Crystal, Space group, System, Theory, Remark, Result, experiment
HfZrCN, R3m, "(11-20) surface, slab thickness = 9.7 Å", r2SCAN, -, calculated bandgap energy 0.00 eV, -
Y₃C₂Br, P-3m1, "(11-20) surface, slab thickness = 3.6 Å", PET-OMat-S (machine-learned potential), -, surface energy γ 0.97 J/m2, -
Sb₂SeTe₂, R3m, "neutral Sb antisite on the Te site (Sb_Te) (3-fold site), relative to the pure elements, supercell of 35 atoms", revPBE, doubtful: it includes the strain energy of another functional's geometry, energy of formation 0.33 eV, -
WHfS2Te2, P-6m2, "Cl substituting for Te, 1 in 8", PET-MAD-S 1.6 (machine-learned potential), doubtful: it includes the strain energy of another functional's geometry, substitution energy -2.54 eV, -
ordered Mg₀.₅Zn₀.₅F₂, P-42₁m, "(1 0 0) surface, slab thickness = 4.7 Å", PBE, -, ionization energy 8.85 eV, -
chalcopyrite MgSiN₂, -, "(1 1 0) surface, slab thickness = 11.4 Å", HSE06@PBE, -, calculated minimum vertical band gap 4.176 eV, "MgSiN2 (Pna21): smallest direct gap = 6.35 eV (film, optical transmittance)"
Ga₂Al₂SnO₈, C2/m, -, HSE06@PBE, -, calculated largest energy gap near the Fermi level 4.238 eV; calculated ε(lowest unoccupied) − ε(highest occupied) 4.238 eV, -
GaAl5N6, P3m1, "Ge substituting for Ga, 1 in 4", PBEsol, -, calculated largest energy gap near the Fermi level 3.167 eV; calculated ε(lowest unoccupied) − ε(highest occupied) 0.000 eV, -